DFT results

compound; symmetry; system; measured; method; remark; result
tetragonal AuCuGa2Se4; I-4; -; -; PBEsol+D3(BJ); -; volume 22.3 Å³ per atom
hexagonal VRuGe; P-6m2; -; -; HSE12s; without LO-TO splitting; top optical phonon 300 cm⁻¹
tetragonal MgZnO2; P4/mmm; -1% uniaxial deformation along [110]; MgZnO2 (alloy, P63mc): band gap = 4.5 eV (film); evGW0@r2SCAN; -; computed band gap 4.13 eV
GdCu2In; Fm-3m; -; -; HSE12s; without LO-TO splitting; top optical phonon 156 cm⁻¹